Computed values

1. Sn4S3Te5 [Pm]: vdW-DF-cx atomic volume 29 Å^3/atom
2. Ru$_{2}$IrNi$_{2}$Al$_{5}$ [P4mm, tetragonal], +2.25% biaxial strain in the (001) plane: MACE-MPA-0 (machine-learned potential) atomic volume 13 Å^3/atom
3. high quartz (SiO$_{2}$), +1% uniaxial strain along [11-20]: PBE atomic volume 14 Å^3/atom; vs experiment: unstrained SiO2 (P6222): volume = 13.23 Å³/atom (diffraction)
4. NaO$_{3}$Br [P2$_{1}$3, cubic]: PBEsol atomic volume 15 Å^3/atom; vs experiment: volume = 15.09 Å³/atom (diffraction)